How well do first-principles methods describe calcite-type MnCO3?

Static dielectric constant
- calculated, PBEsol+U: 9.53
- lab: 8.26 (powder, coaxial line at 900 MHz)
- lab: 6.77 (rhodochrosite, natural mineral)

Néel temperature
- calculated, r2SCAN+U: 27 K
- calculated, r2SCAN+U fit to orders, Monte Carlo: 27 K
- lab: 32.2 K
- lab: 32.5 K

Lattice constant a
- calculated, PBE+U: 4.839 Å
- calculated, vdW-DF2: 4.866 Å
- calculated, B3LYP: 4.807 Å
- calculated, r2SCAN+rVV10: 4.762 Å
- calculated, optB88-vdW: 4.785 Å
- calculated, r2SCAN: 4.774 Å
- calculated, r2SCANh: 4.762 Å
- calculated, PBE0: 4.775 Å
- calculated, LDA: 4.683 Å
- calculated, LAK: 4.796 Å
- calculated, PBE: 4.806 Å
- calculated, HSEsol: 4.738 Å
- calculated, HSE06: 4.775 Å
- calculated, PBEsol: 4.746 Å
- lab: 4.78 Å (rhodochrosite)
- lab: 4.776 Å (calcite structure, powder, 300 K, energy-dispersive XRD)
- lab: 4.777 Å (calcite type (rhodochrosite), 299 K, X-ray diffraction)
- lab: 4.768 Å (rhodochrosite, single crystal, X-ray diffraction)

Bulk modulus
- calculated, PBE0: 108 GPa
- calculated, PBEsol: 108 GPa
- calculated, PBEsol, Reuss's bound, as under hydrostatic pressure: 103 GPa
- calculated, optB88-vdW: 106 GPa
- calculated, vdW-DF-cx: 105 GPa
- calculated, r2SCAN, Reuss's bound, as under hydrostatic pressure: 105 GPa
- calculated, SCAN: 115 GPa
- calculated, LDA: 119 GPa
- calculated, AM05, Reuss's bound, as under hydrostatic pressure: 96.8 GPa
- calculated, HSE06: 107 GPa
- calculated, r2SCAN+D4, Reuss's bound, as under hydrostatic pressure: 107 GPa
- calculated, r2SCAN: 110 GPa
- calculated, PBE: 93.9 GPa
- calculated, revTPSS: 101 GPa
- lab: 107 GPa (calcite structure, powder, 300 K, high-pressure energy-dispersive XRD)

C12
- calculated, PBE: 80.7 GPa
- calculated, r2SCAN: 91.4 GPa
- calculated, vdW-DF2: 78.4 GPa
- calculated, LDA: 97.4 GPa
- calculated, r2SCAN+U: 91.6 GPa
- calculated, rev-vdW-DF2: 87.2 GPa
- calculated, PBE0: 90.3 GPa
- calculated, rVV10: 89.5 GPa
- calculated, optB86b-vdW: 88.2 GPa
- calculated, optB88-vdW: 88.2 GPa
- calculated, PBEsol: 90.9 GPa
- calculated, revTPSS: 86 GPa
- calculated, HSEsol: 98.7 GPa
- calculated, HSE06: 89.7 GPa
- lab: 93 GPa (Brillouin scattering)